cubic cesium lead trichloride; DFT-r2SCAN; cell volume per atom 36.6 Å³ per atom; vs experimental value: volume = 35.22 Å³/atom (diffraction)
Pt4GeSi3 (space group Pm), ε_[010] = -0.8%, uniaxial; WC; N(E) within ~0.2 eV of E_F 0.247 states/eV per atom
YSc3AlInN6 (space group Pmm2); DFT (LDA); CBM effective mass 0.35 mₑ
PbGe7 (space group Pmm2); DFT-PBE; ΔH_f 0.09 eV/atom
double perovskite strontium zinc tungstate (space group P21/c); WC; computed band gap E_g 3.04 eV
Bi2FeScO6 (space group P4/mmm); DFT-PBEsol; D_calc 8.493 g/cm^3; average nearest-neighbour interatomic distance 2.072 angstrom; cell parameter a 3.955 angstrom; c 7.685 angstrom; mean Bi-site bond distance (CN = 12) 2.771 angstrom
Si2COS (space group Cc), ε_[010] = -0.8%, uniaxial; DFT-PBEsol; m_h* (harmonic average over directions) 1.405 mₑ; ΔE vs. the undeformed cell 0.304 meV atom⁻¹; uniaxial stress (+ tensile, − compressive) -0.649 GPa
NiPd (space group P4/nmm); EAM (force field); cell volume per atom 13.0 Å³ per atom